Calculated properties

| Crystal | Symmetry | Case | Method | Remark | Result | lab value |
|---|---|---|---|---|---|---|
| Zn₂PH | P6̄m2, No. 187 | at 4 GPa | PBEsol | - | DOS near EF (about ±0.2 eV) 0.075 states/eV per atom | - |
| gold copper vanadium telluride (AuCuV₂Te₄) | P6̄m2, No. 187 | - | PET-OMat-S (machine-learned potential) | - | bulk elastic modulus 44 GPa | - |
| alpha-WO₃ | P4/nmm, No. 129 | +3% shear strain between [001] and [110] | WC | doubtful | directionally averaged hole effective mass (harmonic mean) 1.684 m_0 | - |
| HfTaMoC3 | P-3m1 | at 10 GPa | r2SCAN | - | DOS near EF (about ±0.4 eV) 0.323 states/eV per atom | - |
| strontium lanthanum gallium oxide (SrLaGaO₄) | I4mm, No. 107 | +0.5% biaxial strain in the (110) plane | PBEsol | - | a-axis lattice constant 3.843 Å; unit-cell edge length c 12.55 Å; crystallographic density Dx 6.455 g/cm3; ⟨dNN⟩ 2.110 Å; shortest center-to-vertex distance in the O coordination polyhedron 1.928 Å; longest O bond length in the first coordination shell 2.414 Å | unstrained SrLaGaO4 (K2NiF4 type, I4/mmm): density 6.388 g/cm³ |
| Fe | Fm3̄m, No. 225 | - | PBEsol | - | mean atomic volume 10.0 Å³ per atom | Fe (Im-3m): volume 11.76 Å³/atom (298 K, diffraction) |
| tungsten molybdenum sulfide (W₃MoS₈) | P6̄m2, No. 187 | - | PBE+D3(BJ) | - | mean atomic volume 17.4 Å³ per atom | - |
| niobium selenide (NbSe₂) | - | ultrathin sheet | GFN1-xTB (tight binding) | - | lowest Γ-point phonon frequency excluding acoustic modes (imaginary reported as negative) 111.1 cm^-1 | - |
| Al₃PAs₂ | P3m1, No. 156 | - | PBE | - | formation energy per atom -0.53 eV atom⁻¹ | - |
| spinel-type NiLiO₂ | - | - | PBEsol | - | net magnetization 0.25 μ_B/atom | - |
| potassium chromium gold fluoride (K₂CrAuF₈) | Immm, No. 71 | - | PBE+U | - | maximum local spin moment 2.990 Bohr magnetons | - |
| Na₅Cl₄Br | R3̄m, No. 166 | -2.4% biaxial strain in the (0001) plane | LDA | - | directionally averaged hole effective mass (harmonic mean) 0.980 m_0; energy relative to the unstrained structure 4.019 meV per atom; mean in-plane normal stress in the tension-positive convention -1.312 GPa | - |
| Al-Mo-Co compound AlMoCo₆ | P6̄m2, No. 187 | - | SevenNet-l3i5 (machine-learned potential) | - | formation energy per atom -0.17 eV atom⁻¹ | - |
| anti-CdI2-type Ta₂C | - | -1% biaxial strain in the (0001) plane | PBEsol | - | a-axis lattice constant 3.066 Å; unit-cell edge length c 4.952 Å; crystallographic density Dx 15.40 g/cm3; ⟨dNN⟩ 2.171 Å; shortest center-to-vertex distance in the Ta coordination polyhedron 2.171 Å; longest Ta bond length in the first coordination shell 2.171 Å | unstrained Ta2C (P-3m1): density 15.1 g/cm³ (298 K); unstrained Ta2C (β, hexagonal, P-3m1): a = 3.103, c = 4.938 Å |
| Hf₂CN | R3̄m, No. 166 | +0.5% biaxial strain in the (0001) plane | PBEsol | - | mean atomic volume 11.9 Å³ per atom | - |
| aluminum gallium oxide (AlGaO₃) | R3c, No. 161 | +0.5% uniaxial strain along [0001] | LDA | - | calculated smallest direct gap 4.240 eV | AlGaO3 (alloy, R-3c): band gap 6.45 eV (film, XPS energy-loss onset) |